Q: What does r2SCAN give for Sb substituting for Si in Ge2SiC (R3m) (1 in 7)?
A: The density of electronic states g(E) within roughly 0.4 eV on either side of the Fermi level is 0.153 states/eV per atom.

Measurements on NiMnSb (F-43m) find an ordered moment of 3.79 μB (for Mn, at 15 K, by polarised neutron scattering).
Q: What does PBEsol give for half-Heusler NiMnSb (F-43m)?
A: The density of electronic states g(E) within roughly 0.4 eV on either side of the Fermi level is 0.304 states/eV per atom, the spin polarization ratio near the Fermi energy is 65.73 % and the max. atomic spin moment m$_{s}$ is 3.617 μB.

Task: estimate the r2SCAN result for Li2Pd4ZnSn (R-3m).
Answer: density of electronic states g(E) within roughly 0.4 eV on either side of the Fermi level 0.356 states/eV per atom

Task: estimate the r2SCAN result for a neutral B-on-Ru antisite defect (B$_\text{Ru}$) (site 2 of 2) in OsRu$_{3}$B$_{8}$ (Amm2) (36-atom cell).
Answer: density of electronic states g(E) within roughly 0.4 eV on either side of the Fermi level 0.212 states/eV per atom